How well do first-principles methods describe Chevrel-phase SrMo6S8?

Volume: calculated: DFT (PBE) 19.28 Å³/atom; DFT (r2SCAN) 19.41 Å³/atom; DFT (PBEsol) 18.27 Å³/atom; MACE-MPA-0 (machine-learned potential) 19.16 Å³/atom | expt.: 18.84 Å³/atom (diffraction); 18.81 Å³/atom (diffraction)
Lattice constant c: calculated: DFT (r2SCAN) 11.61 Å | expt.: 11.565 Å (diffraction); 11.47 Å (rhombohedral, hexagonal axes); 11.539 Å (diffraction)
Lattice constant a: calculated: DFT (r2SCAN) 9.289 Å | expt.: 9.2 Å (diffraction); 9.204 Å (diffraction)